{"formula": "GaAl3N2As2", "sg": "Cm", "case": "(010) plane strained biaxially by -1%", "xc": "PBEsol", "density of states within about 0.2 eV of the Fermi energy [states/eV per atom]": 0.028, "E_strained − E_unstrained [meV atom⁻¹]": 1.426, "⟨σ_∥⟩ (tension positive) [GPa]": -1.551}
{"formula": "ScPt5Sb", "sg": "P4/mmm", "case": "+3.6% uniaxial deformation along [100], cell otherwise fixed", "xc": "OFR2", "density of states within about 0.2 eV of the Fermi energy [states/eV per atom]": 0.178, "E_strained − E_unstrained [meV atom⁻¹]": 17.59, "uniaxial stress (+ tensile, − compressive) [GPa]": 8.873}
{"formula": "Mn4FeRu3Ni4Ga4", "sg": "P-43m", "case": "-0.75% uniaxial strain parallel to [111]", "xc": "r²SCAN", "volume per atom [Å3/atom]": 12}
{"formula": "Ba2CdAs2", "sg": "Ibam", "xc": "HSE06", "calculated band gap [eV]": 1.3}
{"formula": "NpS", "sg": "Pm-3m", "xc": "PBEsol+D3(BJ)", "volume per atom [Å3/atom]": 17}
{"formula": "ZnGaNO", "sg": "Pca21", "xc": "PBEsol", "strong-absorption onset (α = 10 μm⁻¹) [eV]": 3.096, "n at 589 nm": 2.317, "n at 193 nm": 2.310, "extinction coefficient k at 193 nm": 0.969}
{"formula": "ZnPo", "sg": "Fm-3m", "xc": "PBEsol", "E_f [eV atom⁻¹]": 0.0}
{"formula": "Mn3WO6", "sg": "R-3", "xc": "r²SCAN+rVV10", "remark": "not the ground state", "volume per atom [Å3/atom]": 12, "expt.": "volume 11.96 Å³/atom (diffraction)"}
{"formula": "InTaO4", "sg": "Cmcm", "case": "-2.4% biaxial strain in the (001) plane", "xc": "PBEsol", "average electron effective mass [m_e]": 0.56}
{"formula": "Pt2Pd8MgInGe2", "sg": "I4/mmm", "case": "(001) plane strained biaxially by +2.4%", "xc": "PBEsol", "volume per atom [Å3/atom]": 16}
{"formula": "HgGa2O2Se2", "sg": "P1", "xc": "r²SCAN", "volume per atom [Å3/atom]": 20}
{"formula": "C24H20O4", "sg": "P21/c", "case": "under an applied pressure of 4 GPa", "xc": "LDA", "calculated band gap [eV]": 0.2}
{"formula": "Nb2Co4Al3", "sg": "P-3m1", "xc": "PBEsol", "density of states within about 0.2 eV of the Fermi energy [states/eV per atom]": 0.660, "spin polarization around the Fermi energy [%]": 28.45, "arithmetic mean of the Voigt and Reuss shear moduli [GPa]": 51.92, "Hill-averaged Young's modulus [GPa]": 142.4, "elastic stiffness c11 [GPa]": 312.4, "elastic stiffness c12 [GPa]": 137.6}
{"formula": "RbFeO6I", "sg": "P312", "case": "under an applied pressure of 20 GPa", "xc": "HSE06", "net magnetization [μB/atom]": 0.2}
{"formula": "MgHg2Hf3Ti3Ag3", "sg": "Cmm2", "case": "+1% uniaxial deformation along [010], cell otherwise fixed", "xc": "r²SCAN", "avg. NN distance r_NN [Å]": 2.897, "shortest center-to-vertex distance in the Mg coordination polyhedron [Å]": 2.831, "longest Mg–neighbour distance in the first coordination sphere [Å]": 3.127}
{"formula": "Sn3GeN2", "sg": "P63/mmc", "xc": "HSE06", "remark": "doubtful: it includes the strain energy of another functional's geometry", "E_f [eV atom⁻¹]": 0.6}
{"formula": "CsNa2Bi", "sg": "Fm-3m", "xc": "r²SCAN0", "calculated direct band gap [eV]": 1.594}
{"formula": "Ag3GeF7", "sg": "R3m", "case": "-1.5% uniaxial strain along [11-20]", "xc": "PBEsol", "volume per atom [Å3/atom]": 13}
{"formula": "Nb3MoSe2Te6", "sg": "P3m1", "case": "-1.5% uniaxial strain parallel to [1-100]", "xc": "r²SCAN-L", "density of states within about 0.4 eV of the Fermi energy [states/eV per atom]": 0.682}
{"formula": "CsYMnCl6", "sg": "P-31c", "xc": "PBEsol", "volume per atom [Å3/atom]": 33}
{"formula": "Hg2SnSiAs4", "sg": "Aem2", "xc": "PET-OMAD-S (machine-learned potential)", "shear sound speed (polycrystalline) [km/s]": 1.806, "Debye temperature (elastic) [K]": 203.1}
{"formula": "MnIr2Al4", "sg": "R-3m", "xc": "PBEsol", "B_0 [GPa]": 170}
{"formula": "MnFe2Co4Ni2", "sg": "P3m1", "xc": "PBEsol", "remark": "doubtful", "lowest zone-center optical phonon frequency (negative if imaginary) [cm^-1]": 49.90}
{"formula": "Ti3S2Se2Te2", "sg": "P3m1", "xc": "HSE06+D3(BJ)", "density of states within about 0.2 eV of the Fermi energy [states/eV per atom]": 0.178}
{"formula": "VS", "sg": "P63mc", "case": "↑↓↑↓ spin order", "xc": "WC", "density of states within about 0.4 eV of the Fermi energy [states/eV per atom]": 0.794, "maximum atom-resolved spin moment [μ_B]": 1.775, "total energy difference ΔE relative to the FM-initialised state [meV per V atom]": -22.43}
{"formula": "Ru3CuAl2", "sg": "P3m1", "xc": "HSE06", "calculated band gap [eV]": 0.0}
{"formula": "PtCoAl", "sg": "C2/m", "xc": "PBEsol", "a [Å]": 8.025, "length of lattice vector b [Å]": 3.834, "c-axis length [Å]": 5.157, "density ρ [g/cc]": 12.05, "avg. NN distance r_NN [Å]": 2.548, "β angle of the conventional unit cell [deg]": 102.7}
{"formula": "Y3GaO6", "sg": "Cmc21", "case": "(001) plane strained biaxially by +2%", "xc": "HSE06", "calculated direct band gap [eV]": 5.324, "E_strained − E_unstrained [meV atom⁻¹]": 8.790, "⟨σ_∥⟩ (tension positive) [GPa]": 5.097, "expt.": "unstrained Y3GaO6 (Cmc21): band gap 5.49 eV (powder, UV-visible absorption)"}
{"formula": "C12H8N2O4", "sg": "P-1", "case": "at 4 GPa", "xc": "LDA", "remark": "doubtful", "average electron effective mass [m_e]": 0.85}
{"formula": "MnZn2", "sg": "P4/mmm", "xc": "TM", "remark": "not the ground state", "net magnetization [μB/atom]": 1.0}
{"formula": "Sc2Ti2Ir3", "sg": "R-3m", "case": "+3% uniaxial deformation along [1-100], cell otherwise fixed", "xc": "PBEsol", "density of states within about 0.2 eV of the Fermi energy [states/eV per atom]": 0.481, "E_strained − E_unstrained [meV atom⁻¹]": 11.21, "uniaxial stress (+ tensile, − compressive) [GPa]": 7.387}
{"formula": "Y6Ir3CoNi2Zn3", "sg": "Imm2", "xc": "r²SCAN", "calculated band gap [eV]": 0.0}